Calculated properties

HfZrO4 [Pc, monoclinic], ε_biax = -4.5% in the (001) plane by HSE06@PBE => theoretical direct gap Eg,dir 5.871 eV
InAlN2 [P3m1, trigonal], at p = 10 GPa by DFT-PBEsol => theoretical direct gap Eg,dir 1.073 eV [experiment: Al0.5In0.5N (alloy, wurtzite, P63mc): optical gap 2.56 eV (film, sputtered on sapphire, degenerate n-type 10^20-10^21 cm-3, Burstein-Moss shifted)]
LaGaO3 [Imma, orthorhombic], ε_biax = -2.4% in the (010) plane by DFT-PBE => theoretical direct gap Eg,dir 3.715 eV [experiment: unstrained LaGaO3 (Pnma): band gap 4.4 eV]
WMoSe4, 2D slab, in-plane strain: +3%, biaxial by DFT-PBE => theoretical direct gap Eg,dir 1.338 eV
TiSiO4 [P6_3mc, hexagonal], ε_biax = +1% in the (0001) plane by GW (G0W0@PBEsol) => theoretical direct gap Eg,dir 7.112 eV
Sn4CdSTe4 [R3m], on the lattice of Sn4GeSTe4 by DFT-PBE (remark: doubtful: the gap is so narrow that the bands may be crossed or inverted) => theoretical direct gap Eg,dir 0.164 eV
GaY3N4 [P-43m, cubic] by PBE0 => theoretical direct gap Eg,dir 2.229 eV
yavapaiite-type BaGeP2O8 [C2/m, monoclinic], uniaxially strained by -3% along [100], zero transverse strain by DFT-PBE => theoretical direct gap Eg,dir 4.570 eV
AlCl3 [C2/m, monoclinic], -2.25% equibiaxial strain in (001), other strain components zero by PBE+D3 => theoretical direct gap Eg,dir 5.148 eV
AlYO3 [P3m1, trigonal], at p = 6 GPa by DFT-PBE => theoretical direct gap Eg,dir 3.488 eV
Ba2ZrPbO6 [P4/mmm, tetragonal] by GW (G0W0@PBE) => theoretical direct gap Eg,dir 1.311 eV
GeSiO4 [I-4, tetragonal], ε_biax = -2.4% in the (110) plane by PBE0@PBE => theoretical direct gap Eg,dir 7.738 eV
rhombohedral Al4C3, ε_biax = +4.5% in the (11-20) plane by r2SCANh => theoretical direct gap Eg,dir 2.454 eV
KBr [Pm-3m] by GW (G0W0@PBEsol) => theoretical direct gap Eg,dir 6.781 eV [experiment: KBr (Fm-3m): band gap 7.3 eV (300 K)]
Al2PAs [R3m, rhombohedral], ε_biax = +1% in the (0001) plane by DFT (LDA) => theoretical direct gap Eg,dir 1.944 eV
Mg2Zn2SeTe3 [Fmm2, orthorhombic], uniaxial strain ε = -0.5% along [100] by GLLB-SC => theoretical direct gap Eg,dir 2.623 eV